compound, symmetry, system, functional, remark, result, measured
BaBiNaO6W, F-43m, -, r2SCAN, -, volume 15.2 Å^3/atom, -
Al3BP4, Pmm2, -, HSE06, -, volume 18.1 Å^3/atom, -
Al2Sc2Zr, I4/mmm, -, r2SCAN, -, ρλ product along [001] 21.30 10⁻¹⁶ Ω m², -
F6PdPt, R-3, -, HSE06, doubtful: it relaxed to a cell whose proportions differ from the given one's by over 8%, volume 14.6 Å^3/atom, volume 13.11 Å³/atom (diffraction)
Al5Ni4Ti, P4/mmm, on the lattice of CoNi4Al5, rSCAN, -, DOS near EF (about ±0.2 eV) 0.417 states/eV per atom, -
CInNb2 MAX phase, -, -, PBEsol, -, lowest ω_opt(Γ) (< 0 if imaginary) 68.22 cm^-1, -
HfN4V3, Pmm2, on the lattice of HfNb3N4, LDA, -, calculated bandgap energy 0.00 eV, -
F6KLiZr, P312, -, WC, -, formation enthalpy -3.50 eV per atom, -
Nb3Ni2Ta, Fmm2, on the lattice of TaW3Ni2, PBEsol, -, DOS near EF (about ±0.2 eV) 1.092 states/eV per atom, -
Au2Bi2O2SSe, P4mm, -, r²SCAN+D3(BJ), -, crystal density 10.94 g/cm3; mean distance to the closest neighbouring atom 2.538 Å; a 3.915 Å; lattice parameter c 9.453 Å; ⟨d⟩ from the Au site to its 8 NNs 2.770 Å, -
As2Ga3N, I-4m2, "+1.5% biaxial strain in the (001) plane, other dimensions held", r²SCAN0, -, calculated bandgap energy 1.07 eV, -
LaVO4, Pban, -, PBEsol, -, Hill shear modulus 53.57 GPa; isotropic Young's modulus in the Voigt–Reuss–Hill (VRH) scheme 141.6 GPa; polycrystalline Poisson's ratio ν (Hill average) 0.321; longitudinal wave speed cL in a polycrystal 6.155 km s⁻¹; aggregate shear-wave velocity VS 3.157 km s⁻¹, -
K2S2Se2SnTh, P2/m, -, WC, -, calculated bandgap energy 1.30 eV, -
YCuAg, C2/m, -, HSE06, doubtful: it includes the strain energy of another functional's geometry, formation enthalpy -0.29 eV per atom, -
C5HfSi2W2, P3m1, -, rSCAN, -, DOS near EF (about ±0.2 eV) 0.507 states/eV per atom, -
Hg2Mg3Se3Te2, Cm, -, PET-OMat-S (machine-learned potential), without LO-TO splitting, ω_max(Γ) 284 cm^-1, -
Al3AsNP, P3m1, +2% uniaxial strain along [1-100], r2SCAN, -, volume 17.7 Å^3/atom, -
Cu2Au, Immm, -, r2SCAN, -, λe-ph 0.156; electronic mean free path at room temperature 32.75 nm, -
AsCa2ClI2Mg, Pm, -, r2SCAN, doubtful, direction-averaged hole mass mh (harmonic mean) 1.174 m_0, -
Hf3Pd, P4/mmm, -, PBEsol, -, DOS near EF (about ±0.2 eV) 0.852 states/eV per atom; average Fermi velocity 3.338 10⁵ m/s; Hill shear modulus 53.83 GPa; isotropic Young's modulus in the Voigt–Reuss–Hill (VRH) scheme 142.5 GPa; elastic stiffness constant C11 215.7 GPa; elastic stiffness constant C12 79.92 GPa, -
Al3In3P2Sb4, P3m1, at 3 GPa, PET-OMAD-S (machine-learned potential), -, volume 27.2 Å^3/atom, -
Sn2S3Te, Pmn21, -, r²SCAN+rVV10, -, lowest ω_opt(Γ) (< 0 if imaginary) 20.32 cm^-1, -
LaNbO4, P2/c, -, HSE06, -, calculated minimum direct band gap 5.218 eV, "LaNbO4 (C2/c): optical gap 4.35 eV (from a fit that allows for excitons, at an unstated temperature, by diffuse reflectance, on a powder)"
Ca2Pt3Rh, R-3m, -, HSE06, -, volume 18.3 Å^3/atom, -